DFT results

Within HSE06 hybrid DFT, the (11-20) facet of As2HfMg (R3m, rhombohedral) (7.6 Å thick layer) is found to have an ionization energy of 4.5 eV. CaZnOS (P63mc) was studied in HSEsol, where its calculated Eg equals 3.8 eV. Measurements on it find a band gap of 3.7 eV (experimental value quoted from Sambrook et al. 2007). Within HSE06 hybrid DFT, the (001) facet of AgScSe2 (P212121, orthorhombic) (13.1 Å thick layer) is found to have a conduction band minimum below the vacuum level of 4.7 eV. Within HSE12s, the (101) facet of Ga5La4Y (P4/mmm, tetragonal) (7.2 Å thick layer) is found to have a work function φ of 3.3 eV. A substitutional Ga impurity at the Zn site (site 3 of 4) in Cd4S7SeZn4 (P3m1, trigonal) (on 1 of 12 sublattice sites) was studied in MACE-MPA-0 (machine-learned potential), where its substitution energy equals 0.6 eV. Within PET-OMat-S (machine-learned potential), a neutral N vacancy (next to 4 Hf and 2 Ta) in C3Hf4N2Ta (Cm, monoclinic) (pure-element reservoirs, 30-atom supercell) is found to have a formation enthalpy of 2.8 eV. Within TM, the (100) facet of Al2S3 (aluminum sulfide) (C2/m, monoclinic) (7.4 Å thick layer) is found to have an ionization energy of 6.3 eV. A substitutional Si impurity at the Al site in Al2Mn (Fddd, orthorhombic) (dopant: Si, 25%) was studied in r2SCAN meta-GGA (remark: doubtful: the cells may differ in a second way, such as a distortion that only some of them made, so their differences needn't come from the stated change), where its near-Fermi-level density of states (DOS, window half-width ≈ 0.4 eV) equals 0.415 states/eV per atom, its spin polarisation near the Fermi level equals -28.68 %, its total spin magnetic moment of the cell equals 3.86 Bohr magnetons and its largest local magnetic moment (spin contribution) equals 2.335 Bohr magnetons. Al4Co8Sc3Zr (Pm-3m, cubic) was studied in r2SCAN meta-GGA, where its heat of formation equals -0.4 eV per atom. Within r2SCAN meta-GGA, a substitutional Bi impurity at the vanadium site in tetragonal spinel O4V2Zn (on 1 of 8 sublattice sites) (remark: doubtful: it includes the strain energy of another functional's geometry) is found to have a substitution energy of 5.8 eV. The (100) facet of CuGe2Hf (P4/nmm, tetragonal) (3.8 Å thick layer) was studied in r2SCAN+SOC (remark: doubtful: it includes the strain energy of another functional's geometry), where its γ_surf equals 1.4 J m-2. A substitutional Ta impurity at the Hf site (site 1 of 2) in C2Hf4SbZn (P-6m2, hexagonal) (on 1 of 16 sublattice sites) was studied in r2SCAN meta-GGA, where its substitution energy equals 0.9 eV. Within r2SCAN meta-GGA, a neutral Cu-on-Pt antisite defect in CuPt2W (P4/mmm, tetragonal) (32-atom simulation cell) is found to have a mean radial shift ⟨Δr⟩ of the defect's first neighbours (negative if inward) of -0.036 Å and a maximum atomic displacement in the host lattice of 0.071 Å. The (010) facet of F6LuRb3 (C2/m, monoclinic) (6.6 Å thick layer) was studied in HSE06 hybrid DFT, where its calculated Eg equals 7.1 eV. The (001) surface of Y2PbTe4 (C2/m) (20.4 Å film) was studied in GGA-PBEsol, where its ionization energy equals 5.4 eV. Within GGA-PBEsol, a neutral Ga-on-Eu antisite in EuGa4 (I4/mmm) (25-atom cell, Ga-rich) is found to have a formation enthalpy of 0.5 eV. Within r2SCAN meta-GGA, the (11-20) surface of CdO (P63/mmc) (9.6 Å film) is found to have a γ_surf of 0.9 J m-2. In the lab, CdO (Fm-3m) shows a mean surface energy of 0.5 J/m² (rough surface enthalpy from heat of dissolution of powder, heat of solution calorimetry). Within GGA-PBEsol, Fe4RhTi5 (P4/mmm, tetragonal) is found to have a second-order elastic constant C33 of 328.3 GPa, a second-order elastic constant C44 of 70.59 GPa, a polycrystalline Poisson's ratio ν (Hill average) of 0.325, a longitudinal wave speed cL in a polycrystal of 6.568 km/s, a speed of sound (shear waves, polycrystal) of 3.342 km/s and a Debye temperature (elastic) of 476.5 K. A slab cut parallel to the (001) plane of Y2O3 (yttrium oxide) (roughly 13 Å in thickness, outermost Y sites occupied by Sc) was studied in r2SCAN meta-GGA, where its conduction band minimum below the vacuum level equals 1.9 eV. MoRu6 (C2/m, monoclinic) was studied in HSE06 hybrid DFT, where its near-Fermi-level density of states (DOS, window half-width ≈ 0.2 eV) equals 0.811 states/eV per atom. The (010) facet of PtSc6Se5 (C2/m, monoclinic) (11.5 Å thick layer) was studied in r2SCAN meta-GGA, where its mean distance to the closest neighbouring atom equals 2.625 Å, its height difference between the highest and lowest nuclei in the film equals 9.956 Å and its shortest interatomic distance d_min equals 2.488 Å. STe9Zn10 (Cm, monoclinic) was studied in mBJ, where its calculated largest Eg near the Fermi energy equals 1.996 eV and its calculated highest occupied to lowest unoccupied eigenvalue gap equals 1.996 eV. A substitutional I impurity at the Te site (site 1 of 5) in CdHg5SeTe5 (P1, triclinic) (on 1 of 10 sublattice sites) was studied in optB88-vdW, where its calculated highest occupied to lowest unoccupied eigenvalue gap equals 0.000 eV. Pd2SiY2 (C2/m, monoclinic) was studied in MS-B86bl, where its calculated Eg equals 0.0 eV.